First-principles data

1. Co₃N (space group P6₃22): PBEsol+DMFT largest persistent d-electron local moment in the paramagnet 0.513 Bohr magnetons, maximum short-time (τ = 0) d-shell moment 1.554 Bohr magnetons, quasiparticle mass enhancement 1/Z 2.044
2. Na₄CdAs₂ (space group R3̄m), -1.2% (0001) biaxial strain: GW (G₀W₀@r²SCAN) calculated direct band gap 1.576 eV
3. Sr₂BiPO₆ (space group Cmc2₁), constrained to the Ca₂BiPO₆ lattice: PBEsol electron effective mass 0.93 m_0
4. Se (space group Cmme): HSE06+D3 calculated band-gap energy 1.4 eV; vs experiment: Se (hexagonal tellurium structure): band gap = 1.8 eV (298 K)
5. TiCo₂Ga (space group Fm3̄m): PET-OMat-S (machine-learned potential) incompressibility 176 GPa
6. Mg2SnSiN4 (space group I-4): evGW@r²SCAN calculated direct band gap 4.353 eV
7. C₁₆H₈N₂ (space group P1̄): HSE06+D3(BJ) (remark: doubtful: the cell isn't fully relaxed) calculated band-gap energy 2.2 eV
8. Ta6S (space group P-1): SevenNet-l3i5 (machine-learned potential) Hill shear modulus 36.89 GPa, aggregate Young's modulus Y (VRH) 104.2 GPa, polycrystalline Poisson's ratio ν (Hill average) 0.412, longitudinal acoustic velocity (polycrystalline average) 4.055 km/s, v_t (polycrystal) 1.569 km/s, Debye temperature from elastic wave velocities 203.2 K
9. Pt2Se3 (space group Cmcm): r2SCAN (remark: doubtful: it includes the strain energy of another functional's geometry) ΔH_f -0.3 eV atom⁻¹
10. ZnSiO₃ (space group Amm2), constrained to the ZnGeO₃ lattice: HSE06 calculated direct band gap 4.517 eV
11. VPt₂S₂Se₄ (space group P3̄m1), ferromagnetically ordered: r²SCAN+D3(BJ) atomic volume 20 Å^3/atom
12. GaSc₂N₃ (space group Cmcm), ordered Cmcm structure with 22% unlike-atom pairs: HSE06 calculated band-gap energy 2.0 eV
13. MnVSe₃ (space group P2₁/m), +0.75% (001) biaxial strain: HSE06 calculated band-gap energy 0.0 eV
14. C₄H₁₀Se (space group P1): r²SCAN+D3(BJ) m_h* (harmonic average over directions) 3.584 m_0
15. TiAl3-type VPt₃, ferromagnetically ordered: r2SCAN magnetic moment per atom 0.3 μB per atom; vs experiment: VPt3 (I4/mmm): saturation moment per atom = 0.025 μB (4.2 K, high-field magnetization to 150 kOe)
16. Co₆NiGe₂Si₂ (space group P3m1): r2SCAN electronic density of states near the Fermi level (within about 0.4 eV) 0.637 states/eV per atom, electron spin polarization in an energy window around E_F -32.69 %, maximum local spin moment 1.925 Bohr magnetons